Computed values

In2AlPAs2 in P3m1, No. 156 / HSEsol / theoretical band gap: 1.0 eV
La2Zn6SnGe2 in Amm2, No. 38 / vdW-DF2 / theoretical band gap: 0.0 eV
(110) Ge surface, H-passivated thin film, t = 16.1 Å / BLYP (remark: doubtful) / theoretical band gap: 0.5 eV
GeSi3 in R3m, (11-20) surface, 7.8 Å film, hydrogen-capped / DFT-PBE / theoretical band gap: 1.2 eV
cubic perovskite BaZrO3 / DFT-r2SCAN / theoretical band gap: 3.7 eV; vs experiment: band gap 5.02 eV (powder, diffuse reflectance)
NaO in P-62m, No. 189 / DFT-PBE / theoretical band gap: 1.7 eV
B11 TiAg in P4/nmm, (100) surface, 10.1 Å film / DFT-PBEsol / theoretical band gap: 0.0 eV
(010) GaAlB2N4 surface in Cm, No. 8, t_film = 4.2 Å / HSE06@PBE / theoretical band gap: 2.7 eV
TiSnS2Se2 in Pm, sheet, 4 layers / DFT (LDA) / theoretical band gap: 0.0 eV
(010) InI surface in Cmcm, No. 63, t_film = 6.2 Å / HSE06@PBE / theoretical band gap: 2.7 eV
D022 VPd3 in I4/mmm, (100) surface, 7.6 Å film / PBE+rVV10L / theoretical band gap: 0.0 eV
HfZrSe4 in Pc, No. 7 / HSE06@PBE / theoretical band gap: 1.6 eV
NiO, (001) slab, approximately 8 Å thick / DFT-PBEsol (remark: not the ground state) / theoretical band gap: 0.0 eV
(010) HfZrO4 surface in Pmmn, No. 59, t_film = 8.9 Å / DFT-r2SCAN / theoretical band gap: 3.5 eV
AlSb in F-43m, (110) surface, 17.4 Å film / DFT-PBEsol / theoretical band gap: 0.6 eV; vs experiment: bulk AlSb (F-43m): band gap 1.68 eV (27 K)
GaP / DFT-r2SCAN / theoretical band gap: 1.9 eV; vs experiment: band gap 2.2 eV (surface-barrier photoresponse)